Computed values

Compound	Space group	System	Functional	Result	experimental value
tetragonal Hf5Si4 (110) surface	P4_12_12, No. 92	-	r²SCAN	work function φ 4.42 eV	-
Cu6ZrO8	Fm-3m	-	r²SCAN	ρ_calc 5.17 g/cc; energy relative to competing phases 61 meV/atom; atomization energy per atom 4.76 eV/atom	-
tetragonal In4MgNi (103) surface	I4/mcm, No. 140	without spin polarization	r²SCAN	work function φ 4.05 eV	-
orthorhombic BiCZr3	Pnma, No. 62	-	r²SCAN	compression modulus 138 GPa	-
melilite-type Be2GeLa2O7	-	-	r²SCAN	average volume per atom 12.2 Å3/atom	volume 12.26 Å³/atom (diffraction)
rhombohedral BiO3Y	R3c, No. 161	scandium in an interstitial position (Sc_{i})	r2SCAN, against HSE06's band edges	defect donor level below the conduction band edge 1.43 eV; acceptor ionization energy 2.87 eV; deepest defect level measured from the nearest band edge 1.52 eV	-
pre-perovskite O3PbTi	I4/m, No. 87	-	the study of doping limits (r2SCAN, against HSE06's band edges)	n-type Fermi-level pinning position below the conduction band edge 0.34 eV; lowest Fermi level attainable by p-type doping, referenced to the VBM 0.84 eV	-
orthorhombic BaO5RhSr2	Immm, No. 71	-	r²SCAN	average volume per atom 15.1 Å3/atom	-